First-principles data

r2SCAN+D3(BJ) predicts that WMo2TiSe8 [P3m1] (+1.2% uniaxial strain along [11-20]) has a lattice constant a of 3.342 Å, a lattice constant c of 25.83 Å, a density of 6.964 g/cm³, a mean distance to the nearest neighbour of 2.530 Å, a shortest distance from Mo to its first shell of neighbours of 2.529 Å and a longest distance from Mo to its first shell of neighbours of 2.540 Å. r2SCAN predicts that PtNi3 [I4/mmm] has a lattice constant a of 3.627 Å, a lattice constant c of 14.44 Å, a density of 12.98 g/cm³ and a mean distance to the nearest neighbour of 2.557 Å. In experiments on unstrained CdSnO3 (perovskite type, Pnma), the density is 7.615 g/cm³ (X-ray cell volume). r2SCAN gives CdSnO3 [R-3c] (under biaxial strain of +2% in the (0001) plane) a lattice constant a of 5.682 Å, a lattice constant c of 13.58 Å, a density of 7.326 g/cm³, a mean distance to the nearest neighbour of 2.113 Å, a shortest distance from Sn to its first shell of neighbours of 2.086 Å and a longest distance from Sn to its first shell of neighbours of 2.086 Å. r2SCAN gives TiPd3 [Pmmn] (under biaxial strain of +1.5% in the (001) plane) a lattice constant a of 4.500 Å, a lattice constant b of 5.617 Å, a lattice constant c of 4.783 Å, a density of 10.09 g/cm³, a mean distance to the nearest neighbour of 2.735 Å and a shortest distance from Pd to its first shell of neighbours of 2.731 Å. r2SCAN predicts that Ru2AgCu5 [P3m1] (+3% axial strain in the [0001] direction) has a lattice constant a of 2.614 Å, a lattice constant c of 17.81 Å, a density of 9.889 g/cm³, a mean distance to the nearest neighbour of 2.590 Å, a shortest distance from Ru to its first shell of neighbours of 2.614 Å and a longest distance from Ru to its first shell of neighbours of 2.980 Å. PBEsol gives BaLaZnNbO6 [P1] (-3% uniaxial strain along [001]) a lattice constant a of 5.683 Å, a lattice constant b of 5.684 Å, a lattice constant c of 5.516 Å, a density of 6.811 g/cm³, a mean distance to the nearest neighbour of 2.091 Å and a shortest distance from Ba to its first shell of neighbours of 2.593 Å. r2SCAN gives BeCuGaSe3 [Cc] a lattice constant a of 6.671 Å, a lattice constant b of 11.55 Å, a lattice constant c of 6.672 Å, a density of 5.195 g/cm³, a mean distance to the nearest neighbour of 2.285 Å and a β of the conventional cell of 109.4 °. r2SCAN predicts that Hf2Nb2B3 [C2/m] (under biaxial strain of +2% in the (001) plane) has a lattice constant a of 11.14 Å, a lattice constant b of 3.466 Å, a lattice constant c of 5.589 Å, a density of 9.047 g/cm³, a mean distance to the nearest neighbour of 2.290 Å and a shortest distance from B to its first shell of neighbours of 2.251 Å. r2SCAN predicts that Ir4Cu [I4/m] has a lattice constant a of 6.020 Å, a lattice constant c of 3.819 Å, a density of 19.98 g/cm³ and a mean distance to the nearest neighbour of 2.669 Å. rVV10 predicts that C20H12N4NiS8 [P-1] (at 4 GPa) has a lattice constant a of 5.504 Å, a lattice constant b of 7.075 Å, a lattice constant c of 12.78 Å, a density of 2.169 g/cm³, a mean distance to the nearest neighbour of 1.305 Å and a shortest distance from C to its first shell of neighbours of 1.089 Å. Experiment gives unstrained Pu3Al (SrPb3 type, P4/mmm) a density of 13.45 g/cm³ (X-ray diffraction). PBEsol predicts that Pu3Al [P4mm] (under biaxial strain of +1.2% in the (001) plane) has a lattice constant a of 4.616 Å, a lattice constant c of 3.678 Å, a density of 16.09 g/cm³, a mean distance to the nearest neighbour of 2.639 Å, a shortest distance from Al to its first shell of neighbours of 2.915 Å and a longest distance from Al to its first shell of neighbours of 3.339 Å. PBEsol predicts that Mn2Rh3Sb [P-3m1] (under biaxial strain of +3% in the (0001) plane) has a lattice constant a of 4.472 Å, a lattice constant c of 5.255 Å, a density of 9.860 g/cm³, a mean distance to the nearest neighbour of 2.590 Å, a shortest distance from Mn to its first shell of neighbours of 2.571 Å and a longest distance from Mn to its first shell of neighbours of 3.152 Å. r2SCAN predicts that Ba3Ga2O6 [I4/mmm] (at 10 GPa) has a lattice constant a of 3.873 Å, a lattice constant c of 21.03 Å, a density of 6.816 g/cm³, a mean distance to the nearest neighbour of 2.111 Å, a shortest distance from Ba to its first shell of neighbours of 2.602 Å and a longest distance from Ba to its first shell of neighbours of 2.804 Å. In experiments on Al (phase not stated), the density is 2.7 g/cm³ (293 K, cubic). r2SCAN predicts that dhcp Al has a lattice constant a of 2.818 Å, a lattice constant c of 9.262 Å, a density of 2.813 g/cm³, a mean distance to the nearest neighbour of 2.818 Å, a shortest distance from Al to its first shell of neighbours of 2.818 Å and a longest distance from Al to its first shell of neighbours of 2.830 Å. When BiNbO4 (P-1) is measured, a = 7.61, b = 5.536, c = 7.919 Å (powder X-ray diffraction, on the paper's own axes). When unstrained BiNbO4 (phase not stated) is measured, the density is 7.297 g/cm³ (from XRD lattice parameters). r2SCAN gives BiNbO4 [P-1] (under biaxial strain of +0.5% in the (010) plane) a lattice constant a of 5.576 Å, a lattice constant b of 7.635 Å, a lattice constant c of 7.981 Å, a density of 7.336 g/cm³, a mean distance to the nearest neighbour of 1.978 Å and a shortest distance from O to its first shell of neighbours of 1.839 Å. In the lab, C4S6 (P21/c) shows a = 5.805 Å (293 K, X-ray diffraction, on the paper's own axes). HSE06+D3 predicts that C4S6 [P2_1/c] (under biaxial strain of -2% in the (010) plane) has a lattice constant a of 5.851 Å, a lattice constant b of 6.890 Å, a lattice constant c of 10.54 Å, a density of 1.966 g/cm³, a mean distance to the nearest neighbour of 1.615 Å and a shortest distance from S to its first shell of neighbours of 1.640 Å. r2SCAN predicts that Pb2Cd3SeTe4 [I4mm] (at 3 GPa) has a lattice constant a of 4.344 Å, a lattice constant c of 30.04 Å, a density of 7.855 g/cm³, a mean distance to the nearest neighbour of 2.923 Å, a shortest distance from Te to its first shell of neighbours of 2.839 Å and a longest distance from Te to its first shell of neighbours of 3.180 Å. rev-vdW-DF2 gives CaB2F8 [P-3m1] (under biaxial strain of -0.8% in the (0001) plane) a lattice constant a of 5.593 Å, a lattice constant c of 5.048 Å, a density of 2.595 g/cm³, a mean distance to the nearest neighbour of 1.484 Å, a shortest distance from B to its first shell of neighbours of 1.373 Å and a longest distance from B to its first shell of neighbours of 1.429 Å. r2SCAN gives Ti3Pt2NiSi3 [P3m1] (-2% axial strain in the [11-20] direction) a lattice constant a of 4.082 Å, a lattice constant c of 10.05 Å, a density of 7.861 g/cm³, a mean distance to the nearest neighbour of 2.448 Å, a shortest distance from Ni to its first shell of neighbours of 2.382 Å and a longest distance from Ni to its first shell of neighbours of 2.493 Å. r2SCAN predicts that Ti6MoFe [I4/mmm] (+2.25% axial strain in the [001] direction) has a lattice constant a of 4.332 Å, a lattice constant c of 13.63 Å, a density of 5.702 g/cm³, a mean distance to the nearest neighbour of 2.690 Å, a shortest distance from Mo to its first shell of neighbours of 2.622 Å and a longest distance from Mo to its first shell of neighbours of 2.622 Å. As measured, SrZrO3 (tetragonal perovskite, I4/mcm) at ambient pressure has a density of 5.3 g/cm³ (1173 K, theoretical density). As measured, SrZrO3 (tetragonal, I4/mcm) at ambient pressure has a = 5.85, c = 8.295 Å (high-temperature form, above 900 C). r2SCAN gives tetragonal SrZrO3 [I4/mcm] (at 12 GPa) a lattice constant a of 5.628 Å, a lattice constant c of 8.243 Å, a density of 5.771 g/cm³, a mean distance to the nearest neighbour of 2.152 Å, a shortest distance from Zr to its first shell of neighbours of 2.055 Å and a longest distance from Zr to its first shell of neighbours of 2.061 Å. In experiments on C (hexagonal (graphite), P63/mmc), the density is 2.25 g/cm³. HSE06 gives C [C2/m] a lattice constant a of 7.011 Å, a lattice constant b of 2.503 Å, a lattice constant c of 4.267 Å, a density of 3.315 g/cm³, a mean distance to the nearest neighbour of 1.516 Å and a β of the conventional cell of 105.4 °. r2SCAN gives InGaMgO4 [R3m] (under biaxial strain of +0.8% in the (0001) plane) a lattice constant a of 3.370 Å, a lattice constant c of 25.09 Å, a density of 5.508 g/cm³, a mean distance to the nearest neighbour of 1.987 Å, a shortest distance from O to its first shell of neighbours of 1.920 Å and a longest distance from O to its first shell of neighbours of 2.195 Å. r2SCAN predicts that Sc2Ni2Zn [Immm] (under biaxial strain of -1.5% in the (010) plane) has a lattice constant a of 4.018 Å, a lattice constant b of 5.218 Å, a lattice constant c of 7.361 Å, a density of 5.869 g/cm³, a mean distance to the nearest neighbour of 2.477 Å and a shortest distance from Zn to its first shell of neighbours of 2.466 Å.